DFT results

crystal & space group & theory & computed VBM–CBM gap [eV] & experiment \\
\hline
InTe & P6₃/mmc & r²SCAN+D3(BJ) & 0.70 & InTe (P63/mmc): band gap 1.8 eV (film, 2 layers, scanning tunnelling spectroscopy) \\
InAl₂Ga₃N₆ & Pm & HSE06@PBE & 2.66 & - \\